PBE predicts that alpha-cristobalite germanium dioxide (P4_12_12) has a volume of 16 Å³/atom. Experiment gives GeO2 (P42/mnm) a volume of 9.26 Å³/atom (diffraction).
PBEsol predicts that AlGa2Sb3 (Imm2) has a volume of 29 Å³/atom.